crystal	symmetry	case	method	result	measured
rhombohedral CuCrO2 (copper chromium oxide)	#166	-	PBE	lattice constant a 2.970 Å; lattice constant c 17.324 Å	a = 2.967, c = 17.021 Å (mcconnellite, powder, microwave fired, XRD)
monoclinic K2AgIn3Se6 (potassium silver indium selenide)	#15	-	PBEsol	lattice constant a 11.654 Å; lattice constant b 11.650 Å; lattice constant c 21.312 Å; cell angle β 98.23 degrees	-
B1 LiCl	-	-	LDA	formation energy -2.04 eV/atom	formation enthalpy = -408 kJ/mol (cubic)
α-AgGaO2	R-3m	-	r2SCANh	bulk modulus 165 GPa	bulk modulus = 169 GPa (3-layer polytype, powder, synchrotron XRD to 9.7 GPa)
InVO4	Cmcm	on the r2SCAN structure	CAM-B3LYP	theoretical band gap 7.85 eV	-
Cs2SnI6 double perovskite	-	geometry optimized at the r²SCAN+rVV10 level	HSE06	theoretical band gap 0.77 eV	-
α-Bi2O3	P21/c	-	r²SCAN	theoretical band gap 2.75 eV	band gap = 2.8 eV (approximate)
monoclinic SrHI3O9	#14	-	r2SCAN+D4	formation energy -0.95 eV/atom	-
Ba3GeS5	Pnma	-	LDA	volume 25.7 Å³/atom	volume = 27.49 Å³/atom (296 K, diffraction)
monoclinic CsLaP4O12	#4	-	vdW-DF2	lattice constant a 7.372 Å; lattice constant b 9.477 Å; lattice constant c 8.990 Å; cell angle β 99.52 degrees	-
tetragonal intermetallic ErAu2	#139	-	HSE06	lattice constant a 3.688 Å; lattice constant c 8.961 Å	a = 3.665, c = 8.932 Å (CaC2 type)
AuSe	C2/m	-	r2SCAN+rVV10	cohesive energy 3.35 eV per atom	-